Calculated properties

PBEsol predicts that La1 Pd1 Sb2 in P4/nmm has a density of 8.169 g/cm³, a mean distance to the nearest neighbour of 2.960 Å, a lattice constant a of 4.476 Å, a lattice constant c of 9.920 Å and a mean distance from the La site to its 12 nearest neighbours of 3.331 Å.
MACE-MPA-0+D3(BJ) (machine-learned potential) predicts that Ba3 Ga3 O14 Sb1 Si2 in P321 has a lowest optical phonon at the zone centre (negative if imaginary) of 75.70 cm⁻¹.
HSE06 predicts that N1 Sc2 Ti1 Zn1 in P4/mmm (-4.5% axial strain in the [001] direction) has a density of states within about 0.2 eV of the Fermi level of 0.335 states/eV per atom.
PBEsol gives Cs2 Si1 Zn1 in Cmcm (-3% (001) biaxial strain) a volume of 34.8 Å³ per atom.
PET-MAD-S 1.6 (machine-learned potential) predicts that ordered Li0.5Na0.5BiS2 in P2/m (remark: without LO-TO splitting) has a highest zone-center phonon frequency of 265 cm⁻¹.
r²SCAN gives Hg5 Mg2 S5 Se2 in Cm a formation energy of -0.60 eV per atom.
TPSS gives bcc Cr (-1% (001) biaxial strain) a volume of 11.0 Å³ per atom. As measured, unstrained Cr (Im-3m) has a volume of 11.99 Å³/atom (diffraction).
PET-OMat-S (machine-learned potential) predicts that Ta3Co7RuAl in P3m1 has a bulk modulus of 219 GPa.